| Crystal | Symmetry | Method | Atomic volume [Å3/atom] | measured |
|---|---|---|---|---|
| SnSb₂Te₄ | R3̄m | r2SCAN+rVV10 | 32.7 | volume 31.94 Å³/atom (diffraction) |